Computed values

InGa3N4 [I-42m], neutral N vacancy, 32-atom cell, from the pure elements by r2SCAN+rVV10+SOC (remark: doubtful: it includes the strain energy of another functional's geometry) -> defect formation energy 3.29 eV
SrCuAs [P4/nmm, No. 129] by PBEsol -> V/N 21.3 Å³/atom
Nb6FeAs2 [P31m, No. 157], neutral Nb vacancy (12-fold site), simulation box of 27 atoms by rMGGAC -> electronic DOS in a window of about ±0.4 eV centered on the Fermi energy 0.611 states/eV per atom
LiAg3Cu2P2S8 [C2, No. 5] by PET-OMat-S+D3(BJ) (machine-learned potential) -> polycrystalline shear modulus in the Voigt-Reuss-Hill approximation 18.32 GPa, VRH-averaged elastic modulus E 50.12 GPa, maximum zone-centre phonon frequency ω_max of the modelled cell 514.4 cm⁻¹, ΔE_mix vs. Aem2 Ag2CuPS4 and Aem2 Li2CuPS4 -5.694 meV atom⁻¹, Voigt-Reuss-Hill Poisson ratio ν_VRH 0.368, polycrystalline longitudinal sound velocity 4.528 km s⁻¹
LiAg3Br4 [I-42m, No. 121], neutral Li vacancy, 32-atom cell, chemical potentials of the pure elements by revTPSS (remark: doubtful: it includes the strain energy of another functional's geometry) -> defect formation energy 3.31 eV
HfZrGe2 [Pmc21, No. 26], (110) surface plane, 9.4 Å slab by r2SCAN -> theoretical band-gap energy 0.00 eV
Fe2AlGe [Pm-3m, No. 221], As incorporated on the Ge sublattice (site 1 of 2), 1 out of 8 by r2SCAN -> ΔE_sub 0.03 eV
scheelite-type CaMoO4 [I41/a] by DD-RSH-CAM -> theoretical largest energy gap near the Fermi level 6.503 eV, theoretical energy gap between occupied and unoccupied states 6.503 eV; vs experimental value: band gap 4.5 eV (tetragonal scheelite, single crystal, optical absorption)
Ir2RhAl3 [P4/mmm, No. 123], neutral Ir vacancy, simulation box of 24 atoms by OFR2 -> electronic DOS in a window of about ±0.4 eV centered on the Fermi energy 0.273 states/eV per atom
TiNi4Cu3 [I4/mmm, No. 139], (100) surface plane, 5.5 Å slab by PBEsol -> surface energy per unit area 2.30 J/m²
Ba2LiAg3In3Ge [P-4m2, No. 115] by r2SCAN -> V/N 26.3 Å³/atom
W5Mo7 [C2/m], (100) surface, 20.0 Å film by PBEsol -> work function Φ 4.72 eV
W2Ir3Zn [P4/mmm, No. 123], neutral Ir vacancy (next to 4 Ir, 4 W and 4 Zn), 24-atom cell, chemical potentials of the pure elements by HSE06 (remark: doubtful: it includes the strain energy of another functional's geometry) -> defect formation energy 2.72 eV
MgEr2 [I4/mmm, No. 139], (001) surface plane, 13.2 Å slab by PBEsol -> work function Φ 2.92 eV
T′-phase La2CuO4 by PBEsol+DMFT -> largest persistent d-electron local moment in the paramagnet 0.164 μ_B, max. instantaneous d moment 0.741 μ_B
Pb3S2Br2, (001)-oriented film, ≈8-Å-thick layer with the outermost Br substituted by I, indices in the ordered crystal's lattice basis by MS-B86bl -> ionization potential 5.30 eV
Heusler TaCo2Al, (110) surface plane, 8.3 Å slab by HSE06 -> electronic DOS in a window of about ±0.2 eV centered on the Fermi energy 0.215 states/eV per atom, spin polarisation of the electronic states near the Fermi level 69.87 %, maximum atom-resolved spin moment 1.535 μ_B
SrMnPdAs2 [I-4m2, No. 119], (100) surface plane, 6.2 Å slab by HSE06 (remark: doubtful: it includes the strain energy of another functional's geometry) -> surface energy per unit area 1.17 J/m²
CePd2Ge2 [I4/mmm, No. 139], In incorporated on the Ge sublattice, doped with 10% indium by PBEsol -> electronic DOS in a window of about ±0.4 eV centered on the Fermi energy 1.986 states/eV per atom, spin polarisation of the electronic states near the Fermi level 45.79 %, total spin moment per cell 3.245 μ_B, maximum atom-resolved spin moment 0.616 μ_B
TiVO4 [Pmc21, No. 26], neutral vanadium vacancy, simulation box of 24 atoms by r2SCAN -> total spin moment per cell 1 μ_B
AgCu3Zn4 [P4/mmm], neutral Zn-on-Cu antisite (site 3 of 3), 32-atom cell, from the pure elements by PBEsol -> defect formation energy 0.21 eV
Sc2Ag2Al [Cmmm, No. 65], (110) surface plane, 12.6 Å slab by r2SCAN -> surface energy per unit area 1.53 J/m²
wurtzite AlN [P63mc, No. 186], vanadium incorporated on the Al sublattice, 1 out of 36 by evGW0@r2SCAN (remark: doubtful) -> theoretical largest energy gap near the Fermi level 3.117 eV; vs experimental value: undoped AlN (wurtzite, P63mc): band gap 6.23 eV (direct)
YbZn11 [I41/amd], Cd substituting for Zn (site 1 of 3), 1 in 22 by r2SCAN (remark: doubtful: the average over energy may be far from the value at the Fermi level itself, and can even change the other way) -> electronic DOS in a window of about ±0.4 eV centered on the Fermi energy 0.973 states/eV per atom
Ba3MnSb2O6 [P-3m1], (10-10) surface, 5.0 Å film by r2SCAN -> magnetic moment 0.25 Bohr magnetons per atom
Y3CoAlS7 [P63, No. 173] by HSE06 -> maximum atom-resolved spin moment 1.027 μ_B
Sr2Ca [I4/mmm] by HSE12 -> electronic DOS in a window of about ±0.2 eV centered on the Fermi energy 1.040 states/eV per atom
Ta2Pt [I4/mcm, No. 140] by vdW-DF-cx -> theoretical band-gap energy 0.00 eV
MgCd4S3Te2 [I-4m2], (100) surface, 8.6 Å film by TM -> ionization potential 5.45 eV
Ca3PdIn3Ge2 [P31m, No. 157], Al incorporated on the Ge sublattice, 1 out of 6 by r2SCAN+SOC -> electronic DOS in a window of about ±0.4 eV centered on the Fermi energy 0.368 states/eV per atom
YScZnIn [P42/mmc] by LDA -> V/N 21.1 Å³/atom
Ti2GaSi3 [Amm2, No. 38], (010) surface plane, 5.3 Å slab by r2SCAN -> surface energy per unit area 2.24 J/m²